According to DFT (r2SCAN), rhombohedral ordered ZnSe0.5Te0.5 (R3m, rhombohedral) has a lowest Γ-point phonon frequency excluding acoustic modes (imaginary reported as negative) of 49.00 cm-1.
According to GW (G0W0@PBEsol), 2H delafossite CuGaO2 (+0.8% biaxial strain in the (0001) plane) has a calculated electronic band gap of 1.85 eV. Experimentally, unstrained CuGaO2 (Pna21) has a band gap of 1.47 eV (powder, diffuse reflectance absorption edge).
According to DFT-PBEsol, orthorhombic Ga2 In1 N7 Sc2 Y2 (Imm2, orthorhombic) (-1% biaxial strain in the (010) plane) has a calculated electronic band gap of 1.10 eV.
According to DFT-PBE, tetragonal Ge2 Nb1 O8 Zr1 (P-4m2, tetragonal) (remark: doubtful) has a density of states within about 0.4 eV of the Fermi energy of 0.172 states/eV per atom.
According to PET-OMAD-S (machine-learned potential), monoclinic Ir1 Si8 Ti4 W3 (Pm, monoclinic) (at 4 GPa) has a volume per atom of 13.8 Å³ per atom.
At the HSE06@PBE level, trigonal Hf1 S3 Se1 Zr1 (P3m1, trigonal) (+3.6% biaxial strain in the (0001) plane, other dimensions held) shows a calculated electronic band gap of 1.79 eV.
According to GLLB-SC, HgNCl (P21/c) (at 4 GPa) has a m_e* of 0.42 mₑ.
At the DFT-PBEsol level, monoclinic As1 Ga1 In1 P1 (Pm, monoclinic) shows a lattice parameter a of 7.081 Å, a b of 4.065 Å, a c-axis length of 7.086 Å, a calculated density of 5.030 g cm⁻³, an average distance from each atom to its closest neighbor of 2.445 Å and a conventional-cell β of 109.9 deg.